Computed values

Q: What does DFT (r2SCAN) give for SrRuO$_3$ (SRO) in C2/c?
A: The largest atom-resolved magnetic moment is 1.18 Bohr magnetons, the saturation magnetisation μ_0M_s is 0.37 T, the unsigned degree of spin polarisation at E$_F$ is 100 % and the FM stabilisation energy against the most favourable competing order is 23 meV per magnetic atom.
Experiment gives SrRuO3 (Pnma) an ordered moment of 1.4 μB (for Ru, neutron powder diffraction) and a saturation magnetisation of 0.2 T.

Task: estimate the r2SCAN+rVV10 result for PbHgS (10$\bar{2}$) in P2$_1$/m.
Answer: surface energy per unit area 0.29 J/m^2